defect chalcopyrite cadmium gallium selenide, fixed CdAl₂Se₄ cell by PBEsol -> mean electron effective mass 0.13 electron masses [experimental value: unstrained CdGa2Se4 (I-4): electron mass = 0.14 m_e (single crystal, 13 K, analysis of measured exciton spectra)]
cubic gallium phosphide, -1.6% biaxial strain parallel to (001) by PBEsol -> mean electron effective mass 0.30 electron masses [experimental value: unstrained GaP (F-43m): electron mass = 0.35 m_e (298 K)]
fluorite-type strontium fluoride, under 20 GPa pressure by PBE -> mean electron effective mass 0.51 electron masses
Al2AsSb (space group P-4m2) by LDA -> mean electron effective mass 0.12 electron masses
ordered Ge₀.₅Si₀.₅C (space group P4̄m2, No. 115) by mBJ+SOC -> mean electron effective mass 0.33 electron masses
wurtzite AlN (space group P63mc) by r2SCAN+rVV10 -> mean electron effective mass 0.31 electron masses
zinc blende ZnS (space group F4̄3m, No. 216), (001)-plane biaxial strain: +3%, cell clamped out of plane by LDA -> mean electron effective mass 0.16 electron masses [experimental value: unstrained ZnS (cubic, F-43m): electron mass = 0.34 m_e]
ZnSr₂N₂ (space group I4/mmm, No. 139), +1.5% biaxial strain parallel to (001) by PBEsol -> mean electron effective mass 0.32 electron masses